Simulation summary

## orthorhombic Mn2FeCo (Pmm2), +2% uniaxial strain along [001]
PBE results
remark: doubtful
lattice parameter a: 2.454 Å
b: 3.911 Å
cell parameter along the c axis: 4.389 Å
density: 8.858 g/cc
average nearest-neighbor distance ⟨dNN⟩: 2.422 Å
shortest Mn nearest-neighbour distance: 2.421 Å

## monoclinic Sn2Ge5Se7 (C2/m)
LDA results
remark: doubtful: it includes the strain energy of another functional's geometry
E_form: -0.25 eV per atom

## 2H-CuAlO2 (P63/mmc), -2.4% biaxial strain in the (0001) plane
rigid-ion Morse (force field) results
total energy per atom referenced to zero strain: 14.64 meV atom⁻¹
average in-plane stress (σxx + σyy)/2 (tensile > 0): -10.46 GPa

## monoclinic CoPtNi6Si4 (Pm), +1.6% uniaxial strain along [010], other dimensions held
PBE results
mean density of states in a window of roughly ±0.4 eV centred on EF: 0.461 states/eV per atom
total energy per atom referenced to zero strain: 2.806 meV atom⁻¹
uniaxial stress (+ tensile, − compressive): 4.928 GPa

## orthorhombic Ag3P (Pmm2)
LDA results
remark: doubtful: it includes the strain energy of another functional's geometry
E_form: 0.23 eV per atom

## rhombohedral CrNiTe2 (R3m)
PBEsol results
mean density of states in a window of roughly ±0.2 eV centred on EF: 0.810 states/eV per atom
average vF: 3.472 10⁵ m/s
near-EF spin polarization: 51.28 %
highest spin magnetic moment among all atomic sites: 3.237 μ_B

## trigonal Hf3Nb3C4 (P3m1)
MACE-MPA-0 (machine-learned potential) results
lowest zone-centre optic mode frequency (negative when imaginary): -63.27 cm^-1

## trigonal NbWS2Te2 (P3m1), +1.5% uniaxial strain along [11-20]
PBE+D3(BJ) results
lattice parameter a: 3.391 Å
cell parameter along the c axis: 12.83 Å
density: 7.681 g/cc
average nearest-neighbor distance ⟨dNN⟩: 2.539 Å
shortest Te nearest-neighbour distance: 2.719 Å
longest Te bond length in the first coordination shell: 2.787 Å

## MnCoSb2As2 (Pm)
PBE results
shortest Mn nearest-neighbour distance: 2.423 Å
longest Mn bond length in the first coordination shell: 2.669 Å

## zinc-blende AlAs
PBE+D3(BJ) results
static dielectric constant ε0: 11.3
experiment: static permittivity 10 (zincblende)

## hexagonal Ga2AlN3 (P63mc), -3% biaxial strain in the (10-10) plane, other dimensions held
HSE06@PBE results
computed band gap: 4.29 eV
experiment: Ga2AlN3 (alloy, P63mc): band gap 4.09 eV (film, photoluminescence peak)

## MnZnOS (P3m1), -2.25% uniaxial strain along [0001]
PBE+U results
net magnetic moment μ: 1.25 μB per atom

## VRh3 (Pm-3m)
PBEsol+SOC results
mean density of states in a window of roughly ±0.2 eV centred on EF: 0.592 states/eV per atom
average vF: 4.838 10⁵ m/s

## orthorhombic Zr3TiS8 (Pmm2)
LDA results
computed band gap: 0.74 eV

## Mg3CdS4 (P-43m)
GLLB-SC results
directionally averaged hole effective mass (harmonic mean): 0.709 m_e

## Bi2SeTe2, 2D slab, +2% uniaxial strain in its plane, at right angles to a shortest lattice vector, other dimensions held
PBE results
average nearest-neighbor distance ⟨dNN⟩: 3.049 Å
thickness t measured between outermost atomic centres: 7.359 Å
shortest Bi nearest-neighbour distance: 2.907 Å
longest Bi bond length in the first coordination shell: 3.289 Å

## ScFe3Pt3P4 (Amm2), no spin
PBEsol results
remark: doubtful: it includes the strain energy of another functional's geometry
ΔE relative to the FM-initialized calculation: -7.11 meV per Fe atom

## orthorhombic SiSe2 (Ibam), -1.5% biaxial strain in the (100) plane
r²SCAN+D3(BJ) results
lattice parameter a: 6.002 Å
cell parameter along the c axis: 5.752 Å
density: 3.759 g/cc
average nearest-neighbor distance ⟨dNN⟩: 2.275 Å
shortest Si nearest-neighbour distance: 2.275 Å
longest Si bond length in the first coordination shell: 2.275 Å
experiment: SiSe2 (Ibam): a = 6.003 Å (quoted from Pearson's Handbook, on the paper's own axes); unstrained SiSe2 (Ibam): density 3.65 g/cm³

## monoclinic GeSi7 (Pm), +1.5% shear strain between [010] and [100]
PBEsol results
total energy per atom referenced to zero strain: 0.665 meV atom⁻¹
shear stress: 0.696 GPa

## hexagonal MoReSe4 (P-6m2)
LDA results
mean density of states in a window of roughly ±0.2 eV centred on EF: 0.610 states/eV per atom

## monoclinic ThTi2O6 (C2/m), +1% uniaxial strain along [001]
PBEsol results
computed band gap: 2.99 eV

## Ni2GeO4 (Fd-3m), spins ferromagnetic
LDA results
net magnetic moment μ: 0.57 μB per atom

## trigonal Cd2Zn2S3Se (P3m1), +1.5% biaxial strain in the (0001) plane
PBEsol results
volume per atom: 23.1 Å3/atom

## L10 NiFe (P4/mmm), -1.5% uniaxial strain along [001]
WC results
net magnetic moment μ: 1.63 μB per atom
experiment: unstrained Fe0.5Ni0.5 (alloy, Fm-3m): saturation moment per atom 1.56 μB (single crystal, 300 K, disordered, volume magnetization)